Simulation summary

CaHfCd6 [P4/mmm], -0.8% uniaxial strain along [100] by DFT (PBEsol) -> unit-cell edge length c 4.527 angstrom, volumetric mass density 8.577 g/cc, average nearest-neighbor distance 3.015 angstrom, smallest first-neighbour distance of calcium 3.076 angstrom, distance from calcium to the furthest atom in its first coordination sphere 3.210 angstrom, strain averaged over the two transverse directions 0.191 %
CrBN2 [P-6m2, #187] by rVV10 (remark: doubtful) -> unit-cell edge length c 7.281 angstrom
Ti8Al4CN3 [P-3m1, #164], -0.75% biaxial strain in the (10-10) plane by DFT (PBE) -> unit-cell edge length c 27.09 angstrom, volumetric mass density 4.263 g/cc, average nearest-neighbor distance 2.266 angstrom, smallest first-neighbour distance of nitrogen 2.076 angstrom, distance from nitrogen to the furthest atom in its first coordination sphere 2.094 angstrom, ε⊥ (normal to the (10-10) plane) 0.374 %
titanium vanadium nitride Ti4VN5 [R-3m, #166], +0.75% biaxial strain in the (11-20) plane by r2SCAN meta-GGA -> unit-cell edge length c 36.70 angstrom, volumetric mass density 5.494 g/cc, average nearest-neighbor distance 2.105 angstrom, smallest first-neighbour distance of nitrogen 2.090 angstrom, distance from nitrogen to the furthest atom in its first coordination sphere 2.140 angstrom, ε⊥ (normal to the (11-20) plane) -0.448 %
GaAlAsBi [R3m, #160], +1% biaxial strain in the (11-20) plane by DFT (PBE) -> unit-cell edge length c 21.40 angstrom, volumetric mass density 5.479 g/cc, average nearest-neighbor distance 2.578 angstrom, smallest first-neighbour distance of aluminum 2.497 angstrom, distance from aluminum to the furthest atom in its first coordination sphere 2.720 angstrom, ε⊥ (normal to the (11-20) plane) -0.681 %
tantalum nitride Ta4N5 [I4/m, #87], +2% biaxial strain in the (110) plane by DFT (PBEsol) -> unit-cell edge length c 4.348 angstrom, volumetric mass density 12.91 g/cc, average nearest-neighbor distance 2.120 angstrom, smallest first-neighbour distance of nitrogen 2.078 angstrom, distance from nitrogen to the furthest atom in its first coordination sphere 2.230 angstrom, ε⊥ (normal to the (110) plane) -1.209 %; vs expt.: unstrained Ta4N5 (tetragonal, I4/m): a = 6.84, c = 4.241 Å
wurtzite aluminum antimonide [P63mc, #186], -1.5% biaxial strain in the (10-10) plane by DFT (PBEsol) -> unit-cell edge length c 7.052 angstrom, volumetric mass density 4.296 g/cc, average nearest-neighbor distance 2.649 angstrom, smallest first-neighbour distance of antimony 2.649 angstrom, distance from antimony to the furthest atom in its first coordination sphere 2.662 angstrom, ε⊥ (normal to the (10-10) plane) 1.056 %; vs expt.: unstrained AlSb (F-43m): density = 4218 kg/m³ (298 K)
Ge3Si3N8 [P3], +2% biaxial strain in the (11-20) plane by DFT (PBEsol) -> unit-cell edge length c 5.939 angstrom, volumetric mass density 4.138 g/cc, average nearest-neighbor distance 1.780 angstrom, smallest first-neighbour distance of silicon 1.743 angstrom, distance from silicon to the furthest atom in its first coordination sphere 1.781 angstrom, ε⊥ (normal to the (11-20) plane) -1.448 %
potassium mercury phosphide K4HgP2 [R-3m, #166] by DFT (PBEsol) (remark: doubtful) -> unit-cell edge length c 26.89 angstrom; vs expt.: a = 5.671, c = 26.977 Å (diffraction)
AgIn intermetallic [P4/mmm, #123], +1% biaxial strain in the (100) plane by DFT (PBEsol) -> unit-cell edge length c 4.227 angstrom, volumetric mass density 9.358 g/cc, average nearest-neighbor distance 3.009 angstrom, smallest first-neighbour distance of silver 3.009 angstrom, distance from silver to the furthest atom in its first coordination sphere 3.107 angstrom, ε⊥ (normal to the (100) plane) -2.212 %
scandium zinc indium oxide ScZnInO4 [R3m, #160], +1.5% biaxial strain in the (11-20) plane by r2SCAN meta-GGA -> unit-cell edge length c 26.84 angstrom, volumetric mass density 5.320 g/cc, average nearest-neighbor distance 2.043 angstrom, smallest first-neighbour distance of scandium 1.969 angstrom, distance from scandium to the furthest atom in its first coordination sphere 2.158 angstrom, ε⊥ (normal to the (11-20) plane) -1.432 %
lithium zinc tin sulfide Li2ZnSnS4 [I-42m, #121], -0.75% uniaxial strain along [100] by DFT (PBE) -> unit-cell edge length c 11.59 angstrom, volumetric mass density 3.132 g/cc, average nearest-neighbor distance 2.393 angstrom, smallest first-neighbour distance of tin 2.435 angstrom, distance from tin to the furthest atom in its first coordination sphere 2.435 angstrom, strain averaged over the two transverse directions 0.300 %; vs expt.: unstrained Li2ZnSnS4 (phase not stated): density = 3.173 g/cm³ (calculated from X-ray cell)
CaFe2PAs [I4mm, #107], -2% uniaxial strain along [100] by DFT (PBEsol) -> unit-cell edge length c 10.08 angstrom, volumetric mass density 5.769 g/cc, average nearest-neighbor distance 2.366 angstrom, smallest first-neighbour distance of phosphorus 2.164 angstrom, distance from phosphorus to the furthest atom in its first coordination sphere 2.184 angstrom, strain averaged over the two transverse directions 0.673 %
CsPbClBr2 [P4/mmm, #123], -3% uniaxial strain along [100] by DFT (PBE) -> unit-cell edge length c 12.08 angstrom, volumetric mass density 4.374 g/cc, average nearest-neighbor distance 3.142 angstrom, smallest first-neighbour distance of bromine 2.850 angstrom, distance from bromine to the furthest atom in its first coordination sphere 3.041 angstrom, strain averaged over the two transverse directions 0.433 %
titanium cobalt nickel silicide TiCoNiSi6 [I4mm, #107], +4.5% uniaxial strain along [100] by DFT (PBE) -> unit-cell edge length c 18.77 angstrom, volumetric mass density 4.234 g/cc, average nearest-neighbor distance 2.361 angstrom, smallest first-neighbour distance of cobalt 2.273 angstrom, distance from cobalt to the furthest atom in its first coordination sphere 2.373 angstrom, strain averaged over the two transverse directions -1.185 %
Ni4GeSi3 [R3, #146], -0.75% biaxial strain in the (10-10) plane by DFT (PBE) -> unit-cell edge length c 7.955 angstrom, volumetric mass density 6.832 g/cc, average nearest-neighbor distance 2.381 angstrom, smallest first-neighbour distance of nickel 2.357 angstrom, distance from nickel to the furthest atom in its first coordination sphere 2.899 angstrom, ε⊥ (normal to the (10-10) plane) 0.835 %